How well do first-principles methods describe Ta5Sb4 (I4/m)?

Volume: calculated: PET-MAD-S 1.6 (machine-learned potential) 21.03 Å³/atom; PET-OMAD-S (machine-learned potential) 20.53 Å³/atom; PET-OMat-S (machine-learned potential) 21.28 Å³/atom; GGA-PBEsol 20.48 Å³/atom; GGA-PBE 21.28 Å³/atom; r²SCAN 21.07 Å³/atom; r²SCAN+rVV10 20.79 Å³/atom | expt.: 20.62 Å³/atom (293 K, diffraction)
Lattice constant a: calculated: r²SCAN 10.31 Å; GGA-PBEsol 10.23 Å | expt.: 10.248 Å (Ti5Te4 type)
Lattice constant c: calculated: GGA-PBEsol 3.524 Å; r²SCAN 3.567 Å | expt.: 3.546 Å (Ti5Te4 type); 3.542 Å (293 K, diffraction)